DFT results

| crystal | space group | system | measured | functional | remark | result |
|---|---|---|---|---|---|---|
| tetragonal Ba3CaIr4Ta4 | I4mm | +1.6% uniaxial deformation along [100] | - | DFT (PBEsol) | - | electronic density of states near the Fermi level (within about 0.4 eV) 0.842 states/eV per atom; strain energy per atom 2.327 meV per atom; σ (uniaxial, tension positive) 1.734 GPa |
| tetragonal Al5CoHf | P4/mmm | - | - | BEEF-vdW | - | electronic density of states near the Fermi level (within about 0.2 eV) 0.342 states/eV per atom |
| rhombohedral GeLu2Se | R-3m | with the lattice vectors of Lu2SiSe | - | PET-OMat-S (machine-learned potential) | - | elastic stiffness constant C44 60.20 GPa; ν (Hill average) 0.246; longitudinal sound velocity vl (polycrystalline) 3.794 km/s; S-wave velocity of the polycrystalline material 2.203 km/s; Debye temperature derived from elastic moduli 254.8 K |
| cubic IrPb2 | Fm-3m | - | - | PET-MAD-S 1.6 (machine-learned potential) | - | V/N 24.4 Å³/atom |
| monoclinic Se4TaV | P2/m | - | - | MS1 | - | electronic density of states near the Fermi level (within about 0.2 eV) 0.312 states/eV per atom; spin polarization ratio near the Fermi energy 23.78 %; maximum spin magnetic moment on a single atom 1.674 μ_B |
| triclinic C4H6Cl10Ge4 | P-1 | - | - | HSE06+D3 | - | V/N 20.7 Å³/atom |
| orthorhombic P2PdSi | Ima2 | - | - | r2SCAN meta-GGA | - | V/N 18.4 Å³/atom |
| tetragonal Al2CoFeMn2Ni2 | P-4m2 | - | - | r2SCAN meta-GGA | without LO-TO splitting | ω_max(Γ) 362 1/cm |
| cubic BiCaO6RaSc | F-43m | - | - | r2SCAN meta-GGA | - | CBM effective mass 0.53 m_0 |
| hexagonal AgAl3NiPtZr3 | P-6 | - | - | HSE06 hybrid DFT | - | B0 141 GPa |
| 1T-vanadium(IV) selenide | - | at 1 GPa | - | rVV10 | - | V/N 20.3 Å³/atom |
| hexagonal B6ScV2 | P6/mmm | ordered P6/mmm structure with 42% unlike-atom pairs | - | PET-OMat-S (machine-learned potential) | - | Voigt–Reuss–Hill shear modulus 227.3 GPa; polycrystalline Young's modulus (Hill) 516.8 GPa; elastic stiffness constant C11 600.2 GPa; elastic stiffness constant C12 82.04 GPa; elastic stiffness constant C13 101.2 GPa; elastic stiffness constant C33 397.1 GPa |
| orthorhombic AsInO3 | Pnma | - | - | r2SCAN meta-GGA | - | S-wave velocity of the polycrystalline material 3.112 km/s; Debye temperature derived from elastic moduli 444.6 K |
| trigonal barium titanium selenide (BaTiSe3) | P3m1 | - | BaTiSe3 (P31c): band gap = 0.2 eV (lowest absorption edge in polarised infrared transmission) | HSE06 hybrid DFT | - | computed band gap 1.17 eV |
| monoclinic GaI4In2Na | P2/m | - | - | GAM | doubtful | CBM effective mass 0.35 m_0 |
| Cu2B2S3Se | C2 | C2 order with 42% unlike pairs | - | DFT (PBEsol) | - | CBM effective mass 0.44 m_0 |